Calculations on C18H10Cl2 (P-1) (at 2 GPa) with r2SCAN+D3(BJ)-ATM (remark: doubtful) yield an effective mass of electrons of 4.12 m_0.

Calculations on C2H6N10S2 (P-1) (at 3 GPa) with r2SCAN+D3(BJ) yield a unit-cell edge length a of 5.388 Å, a unit-cell edge length b of 5.575 Å, a c lattice constant of 6.756 Å, a crystallographic density Dx of 2.075 g/cm3, a mean nearest-neighbour distance of 1.249 Å and a shortest center-to-vertex distance in the N coordination polyhedron of 1.034 Å.

Calculations on Ge4SPoTe2 (Fmm2) with revTPSS (remark: doubtful: it includes the strain energy of another functional's geometry) yield an enthalpy of formation of -0.1 eV per atom.

With HSE06+D3(BJ), we obtain for V4S6TeSe (P1) a largest atomic spin magnetic moment of 1.293 μ_B.

With HSE06, we obtain for FeCuC5N6O (I4mm) a largest atomic spin magnetic moment of 0.773 μ_B.

With r2SCAN, we obtain for Sr2FeCrSe6 (Fm-3m) an enthalpy of formation of -1.0 eV per atom.

Calculations on Ti2FeAuCo2Al2 (P-4m2) (+1.5% biaxial strain in (001), no Poisson relaxation) with PBEsol yield a magnetization M of 0.0 μB/atom.

With SCAN, we obtain for Ba2SrTi3O9 (Pm) a theoretical smallest direct gap of 2.742 eV.

Calculations on InAl3P3Sb (Pmm2) (-1% uniaxial strain along [001]) with PBEsol yield a volume of 24 Å³/atom.

When SO2 (Aea2) at ambient pressure is measured, the volume is 18.45 Å³/atom (143 K, diffraction). With PBEsol+D3, we obtain for SO2 (Aea2) (at 0.5 GPa) a volume of 14 Å³/atom.

With r2SCAN, we obtain for Ca2PtAu (Amm2) (+1.2% uniaxial strain along [100]) a volume of 24 Å³/atom.

With r2SCAN-L, we obtain for Zr6GeSb2 (P-62m) (P-62m order with 50% unlike pairs) a theoretical band gap of 0.0 eV.

Calculations on Zr6RuC (P-1) with PBEsol yield an enthalpy of formation of -0.3 eV per atom.

In experiments on PtS (tetragonal, B17, P42/mmc), the band gap is 0.64 eV (polycrystal, thermal gap, p-type). With r2SCAN, we obtain for PtS (P42/m) (under +1.5% shear between [100] and [001]) a theoretical smallest direct gap of 0.467 eV.

With r2SCAN, we obtain for LuPt2Al2 (P4/nmm) (-1% uniaxial strain along [110]) a D(E) averaged from about 0.2 eV below to about 0.2 eV above EF of 0.429 states/eV per atom, an E(ε) − E(0) of 0.948 meV/atom and a tension-positive uniaxial stress of -1.630 GPa.

With Vashishta (force field), we obtain for β-cristobalite SiO2 (I-42d) (under +2.25% shear between [100] and [001]) an E(ε) − E(0) of 0.442 meV/atom and a shear stress σs of 0.405 GPa.